Calculated properties

Formula, Symmetry, Case, Theory, Result, measured
GaInSTe, "Fmmm, No. 69", -, PET-OMat-S (machine-learned potential), volume 28 Å³ per atom, -
EuPdPtAs2, P4/nmm, -3% biaxial strain in the (001) plane, SevenNet-0 (machine-learned potential), "energy relative to the unstrained cell 8.022 meV/atom; mean in-plane stress, positive in tension -2.300 GPa", -
CaTi2ZrO6, Fm-3m, -, PBEsol, energy of formation -2.8 eV per atom, -
Bi₂SnTe₄, "I4̄m2, No. 119", 4 GPa, PBE, lattice constant a 6.154 Å; lattice constant c 12.12 Å; density 7.575 g/cm³; mean distance to the nearest neighbour 3.045 Å; shortest distance from Bi to its first shell of neighbours 3.053 Å; longest distance from Bi to its first shell of neighbours 3.154 Å, "Bi2SnTe4 (trigonal, R-3m) at ambient pressure: density 7.49 g/cm³ (calculated from lattice parameters)"
GaInPSb, "P3m1, No. 156", -, PBEsol, volume 27 Å³ per atom, -
W₄VSi₁₀, "I4/mmm, No. 139", -, PBE, energy of formation -0.4 eV per atom, -
NaAsSeTe, "P3m1, No. 156", -, AM05, theoretical smallest direct gap 0.668 eV, -
Mo₃WS₈, "P6̄m2, No. 187", -, GLLB-SC, hole mass (harmonic mean over directions) 0.729 m_e, -
Al₂CuCo, "P4/mmm, No. 123", +0.75% uniaxial strain parallel to [100], SevenNet-0 (machine-learned potential), "energy relative to the unstrained cell 0.158 meV/atom; uniaxial stress, positive in tension 0.530 GPa", -
Zr₂GeSiTe₈, "Pmmm, No. 47", -, PBEsol, density 5.923 g/cm³; mean distance to the nearest neighbour 2.771 Å; lattice constant a 3.909 Å; lattice constant b 9.658 Å; lattice constant c 9.684 Å; mean distance from the Te site to its first shell of neighbours 2.803 Å, -
wurtzite MgS, -, hexagonal wurtzite as starting point, MACE-MPA-0 (machine-learned potential), energy of formation -1.4 eV per atom, MgS (Fm-3m): formation enthalpy -346 kJ/mol (298.15 K)
marcasite-type RuP₂, -, +1% uniaxial strain parallel to [100], PBEsol, volume 14 Å³ per atom, unstrained RuP2 (Pnnm): volume 14.42 Å³/atom (diffraction)